DFT results

Calculations on NiSb$_{2}$ (#58) with r2SCAN+rVV10 yield an electronic density of states near the Fermi level (within about 0.2 eV) of 0.387 states/eV per atom.
Calculations on ordered In$_{0.5}$Al$_{0.5}$As$_{0.5}$Sb$_{0.5}$ (#25) (+1.2% axial strain in the [001] direction) with DFT-PBEsol yield a length of lattice vector a of 4.283 Å, a unit cell dimension b of 4.324 Å, a lattice constant c of 6.179 Å, a density ρ of 4.911 g cm⁻³, a ⟨d$_{NN}$⟩ of 2.587 Å and a smallest first-neighbour distance of indium of 2.657 Å.
Calculations on anti-NiAs-type NbN (+0.8% axial strain in the [0001] direction) with DFT-PBE yield an electronic density of states near the Fermi level (within about 0.2 eV) of 0.196 states/eV per atom, an average band velocity magnitude at E$_{F}$ of 4.558 10⁵ m/s, a strain energy per atom of 1.149 meV/atom and a longitudinal stress in uniaxial tension (+) or compression (−) of 4.327 GPa.
With HSE06@PBE, we obtain for Ca$_{3}$ZnO$_{4}$ (#221) a theoretical electronic band gap of 2.56 eV.
Calculations on HfCo4Al8 (I4/mmm) (+4.5% biaxial strain in the (110) plane) with DFT-PBEsol yield an electronic density of states near the Fermi level (within about 0.4 eV) of 0.631 states/eV per atom, a strain energy per atom of 46.37 meV/atom and a mean in-plane stress σ$_{∥}$ (positive = tensile) of 11.44 GPa.
With DFT-PBE, we obtain for AuLi$_{7}$O$_{4}$ (#166) a theoretical min. direct gap of 2.764 eV.
With DFT-PBEsol, we obtain for SrCaPI (#25) (at p = 3 GPa) (remark: without LO-TO splitting) a highest phonon wavenumber at q = 0 (without LO–TO splitting) of 337 cm-1.
Calculations on defect chalcopyrite CdIn2Se4 (I-4) (+3.6% biaxial strain in the (100) plane, other dimensions held) with DFT-PBE yield a theoretical electronic band gap of 0.88 eV. In experiments on unstrained CdIn2Se4 (β, I-4), the band gap is 1.3 eV (indirect, absorption edge).
Calculations on Mg$_{2}$SiO$_{4}$ (#164) (biaxially strained by +3% in the (10$\bar{1}$0) plane) with r2SCAN+D3(BJ) yield an average volume per atom of 10.7 Å^3/atom. In experiments on unstrained Mg2SiO4 (Pnma), the volume is 10.37 Å³/atom (298 K, diffraction).
Calculations on cubic ZnTe (ε = -4.5% along [110], all other strain components zero) with PBE0 yield a theoretical min. direct gap of 2.600 eV. In the lab, unstrained ZnTe (F-43m) shows a band gap of 2.26 eV (298 K).
With DFT-PBE, we obtain for ordered Ga$_{0.5}$Al$_{0.5}$P (#156) (remark: without LO-TO splitting) a highest phonon wavenumber at q = 0 (without LO–TO splitting) of 429 cm-1.
Calculations on ordered WS$_{1.5}$Te$_{0.5}$ (#26) (-2.4% axial strain in the [100] direction) with PBE+D3(BJ) yield a longest S bond length in the first coordination shell of 2.423 Å and a mean transverse strain ε$_{trans}$ of 0.377 %.
Calculations on ordered AgTa$_{0.5}$Nb$_{0.5}$O$_{3}$ (#146) (biaxially strained by +1.5% in the (0001) plane) with HSE06@PBE yield a theoretical min. direct gap of 3.899 eV.
With PET-OMat-S (machine-learned potential), we obtain for Cs$_{2}$BaTiS$_{4}$ (#164) (remark: without LO-TO splitting) a highest phonon wavenumber at q = 0 (without LO–TO splitting) of 247 cm-1.
With PET-OMAD-S (machine-learned potential), we obtain for HfZr2TiO8 (P2) (at 6 GPa) an average volume per atom of 12.9 Å^3/atom.
With GW (G₀W₀@PBE), we obtain for InGaN2 (P3m1) (at 6 GPa) a theoretical electronic band gap of 0.99 eV. In the lab, In0.5Ga0.5N (alloy, wurtzite, P63mc) shows a band gap of 1.75 eV (film, 295 K, optical absorption).
Calculations on ReSTe (F-43m) with DFT (r2SCAN) yield a theoretical electronic band gap of 0.23 eV.
Calculations on B$_{2}$NAs (#156) with GFN1-xTB (tight binding) yield an average volume per atom of 9.8 Å^3/atom.
With DFT (LDA), we obtain for ordered Mg$_{0.5}$Zn$_{0.5}$GeO$_{3}$ (#146) a lowest Γ-point phonon frequency excluding acoustic modes (imaginary reported as negative) of 145.8 cm-1, an ε$_{∞}$ (isotropic average) of 3.925, a mean long-wavelength refractive index of 1.981 and a double refraction (n$_{e}$ − n$_{o}$) of -0.063.
Calculations on GaYN$_{2}$ (#123) with DFT-PBE (remark: doubtful) yield an electronic density of states near the Fermi level (within about 0.2 eV) of 0.140 states/eV per atom.
With PW91, we obtain for Cd$_{2}$ZnTe$_{3}$ (#44) (biaxially strained by -2% in the (010) plane) a hole effective mass (harmonic mean over directions) of 0.176 m₀.
Calculations on trigonal Se (#154) with r2SCAN+D3(BJ) yield an average volume per atom of 26.6 Å^3/atom. Experimentally, it has a volume of 26.10 Å³/atom (diffraction).
With MS2, we obtain for TaWRe (Amm2) an electronic density of states near the Fermi level (within about 0.2 eV) of 0.500 states/eV per atom.
With DFT (r2SCAN), we obtain for VW$_{2}$MoSi$_{8}$ (#10) (biaxially strained by -1% in the (010) plane) an electronic density of states near the Fermi level (within about 0.4 eV) of 0.234 states/eV per atom, a strain energy per atom of 4.972 meV/atom and a mean in-plane stress σ$_{∥}$ (positive = tensile) of -6.132 GPa.
Calculations on HfSnO$_{4}$ (#65) (biaxially strained by +3% in the (001) plane) with DFT-PBE yield a theoretical electronic band gap of 1.91 eV.
Calculations on MnZnTe$_{2}$ (#115) ((001)-plane biaxial strain: +1.5%, cell clamped out of plane) with DFT-PBEsol yield a largest local magnetic moment (spin contribution) of 4.052 μB, a strain energy per atom of 3.548 meV/atom and a mean in-plane stress σ$_{∥}$ (positive = tensile) of 1.331 GPa.
With DFT-PBE, we obtain for GaAl$_{2}$N$_{2}$As (#44) a bulk elastic modulus of 124 GPa.
With PET-OMat-S (machine-learned potential), we obtain for LaF$_{3}$ (#62) (-1% axial strain in the [100] direction) a lowest Γ-point phonon frequency excluding acoustic modes (imaginary reported as negative) of 77.90 cm-1.
With PBE0, we obtain for CaCl2-type CaBr$_{2}$ a theoretical electronic band gap of 6.74 eV.
With MACE-MPA-0 (machine-learned potential), we obtain for Ba$_{3}$W$_{2}$O$_{9}$ (#167) an average volume per atom of 15.7 Å^3/atom. In experiments on it, the volume is 14.77 Å³/atom (diffraction).
With DFT-PBE, we obtain for GeHfO$_{3}$ (#221) a theoretical electronic band gap of 1.44 eV.
Calculations on ordered AuAg$_{2}$Cl$_{2.5}$Br$_{0.5}$ (#156) with PET-OMAD-S (machine-learned potential) (remark: doubtful: it relaxed to a cell whose proportions differ from the given one's by over 8%) yield an average volume per atom of 24.8 Å^3/atom.